Calculated properties

crystal  symmetry  case  functional  remark  result  experiment
CoNi$_2$Pt$_2$  C2/m, monoclinic  -  r2SCAN+rVV10  -  calculated VBM–CBM gap 0.00 eV  -
AlB2-type thorium disilicide(20$\bar{2}$1) surface  -  -  r2SCAN meta-GGA  -  electron work function 3.90 eV  -
AgPb$_2$Zn$_2$GaW$_2$O$_{12}$  I4$_1$/acd, tetragonal  -  r2SCAN+U  -  calculated VBM–CBM gap 2.14 eV  -
M′-samarium orthotantalate  -  -  r2SCAN meta-GGA  4f moments left out  total magnetic moment per atom 0.00 Bohr magnetons per atom  -
Be12SiB6  P3m1  -  r2SCAN meta-GGA  -  formation energy 0.02 eV per atom  -
Ge$_2$As$_3$P  Pmm2, orthorhombic  temperature: 900, bands: hse06, carriers: holes, doping: 19  r2SCAN's bands fitted to HSE06's (with spin-orbit coupling)  -  bandgap of the input band structure (HSE06 with SOC) 1.58 eV  -
Pb2TeSe  I41/amd  -  HSE06 hybrid DFT  -  calculated VBM–CBM gap 0.77 eV  PbSe0.5Te0.5 (alloy, Fm-3m): band gap 0.3 eV (300 K, optical gap)
NaAg$_3$Bi$_2$Ni$_4$V$_6$O$_{24}$  C2/c, monoclinic  temperature: 200  r2SCAN+U  without scattering by spins  largest principal value of the r2SCAN+U BTE lattice thermal conductivity tensor at 200 K 1.18 W/(m·K); directionally averaged isotopically pure lattice thermal conductivity κ$_{lat}$ at 200 K from the Boltzmann transport equation with r²SCAN+U 1.16 W/(m·K); κ$_{ph}$,a (200 K, r2SCAN+U BTE) 1.13 W/(m·K); κ$_{lat}$,b (200 K, BTE, r²SCAN+U) 1.16 W/(m·K); c-axis lattice thermal conductivity at 200 K from the Boltzmann transport equation with r2SCAN+U 1.17 W/(m·K)  -
magnesium chromite (MgCr$_2$O$_4$)  Fd$\bar{3}$m, cubic  temperature: 600  Boltzmann equation in r2SCAN+U  without scattering by spins  r2SCAN+U direction-averaged lattice thermal conductivity κ$_L$ at 600 K 24.1 W/(m·K); minimum over directions of the lattice thermal conductivity κ$_l$ at 600 K from Boltzmann transport using r2SCAN with a Hubbard U correction 24.11 W/(m·K); ratio of maximum to minimum directional lattice thermal conductivity at 600 K from the Boltzmann transport equation with r2SCAN+U 1.00  -
Mg$_3$In$_2$B$_2$  P$\bar{6}$m2, hexagonal  -  r2SCAN meta-GGA  -  density 4.57 g/cc; cohesive energy 3.30 eV per atom; total density of states (TDOS) at E$_F$ 0.258 per eV per atom  -
CsTlZnSiTe$_4$(013) surface  Fdd2, orthorhombic  -  r2SCAN meta-GGA  perhaps lowered by a distortion  E$_{surf}$ 0.22 J/m^2  -
TaW$_2$B(061) surface  Cmcm, orthorhombic  -  r2SCAN meta-GGA  -  E$_{surf}$ 3.68 J/m^2  -